{"formula": "CFN", "sg": "Pmmn", "case": "at 1.5 GPa", "xc": "HSE06+D3", "cell volume per atom [Å³ per atom]": 15.0}
{"formula": "TiRhPtCu", "sg": "Pmmm", "case": "at 1.5 GPa", "xc": "HSE06", "cell volume per atom [Å³ per atom]": 13.7}
{"formula": "Ru2NiAl3", "sg": "P4/mmm", "case": "-0.8% uniaxial strain along [001]", "xc": "MS-B86bl", "cell volume per atom [Å³ per atom]": 12.9}
{"formula": "GeSiO4", "sg": "P-421m", "case": "-1.6% biaxial strain in the (100) plane", "xc": "rigid-ion Morse (force field)", "cell volume per atom [Å³ per atom]": 8.7}
{"formula": "B19 MoRh", "sg": "Pmma", "case": "+2.4% uniaxial strain along [100]", "xc": "PBEsol", "cell volume per atom [Å³ per atom]": 14.5}
{"formula": "PtO", "sg": "Fm-3m", "xc": "MACE-MPA-0 (machine-learned potential)", "cell volume per atom [Å³ per atom]": 12.5, "lab value": "PtO (P42/mmc): volume 12.34 Å³/atom (diffraction)"}
{"formula": "W2Co4CuNi", "sg": "P4/nmm", "xc": "r2SCAN", "cell volume per atom [Å³ per atom]": 11.6}
{"formula": "Sr2PbO4", "sg": "I4/mmm", "xc": "r2SCAN", "cell volume per atom [Å³ per atom]": 16.3, "lab value": "Sr2PbO4 (Pbam): volume 15.47 Å³/atom (diffraction)"}